Calculated properties

Mg2ZnSTe2 (P3m1, no. 156) by HSE06@PBE => calculated band gap E_g 1.29 eV
SnO2 (tin(IV) oxide) (P42/nmc, no. 137) by DFT-HSE06 => calculated band gap E_g 2.65 eV; vs experimental value: SnO2 (P42/mnm): band gap = 3.7 eV (n-type)
YScO3 (yttrium orthoscandate) (Pm-3m, no. 221) by DFT-HSE06 => calculated band gap E_g 3.67 eV; vs experimental value: YScO3 (amorphous): band gap = 6.0 eV (film)
YInSc2Al2N6 (C2, no. 5) by GW (G0W0@PBE) => calculated band gap E_g 2.65 eV
KBiTi2O6 (Fm-3m), at 6 GPa by HSE06+D3(BJ)-ATM => calculated band gap E_g 2.98 eV; vs experimental value: K0.5Bi0.5TiO3 (alloy, P4mm) at ambient pressure: optical gap = 3.01 eV (ceramic, direct, (αhν)^2 plot, UV-visible Tauc plot)
AgCuS (Cmcm) by PBE+D3 => calculated band gap E_g 0.19 eV; vs experimental value: AgCuS (room-temperature orthorhombic (beta), Cmc21): band gap = 0.9 eV (optical diffuse reflectance)
cubic lead(II) titanate (Pm-3m, no. 221), initial space group: Pm-3m by DFT-r2SCAN => calculated band gap E_g 1.96 eV
LuNbO4 (lutetium orthoniobate) (P-4m2, no. 115) by DFT-HSE06 => calculated band gap E_g 3.03 eV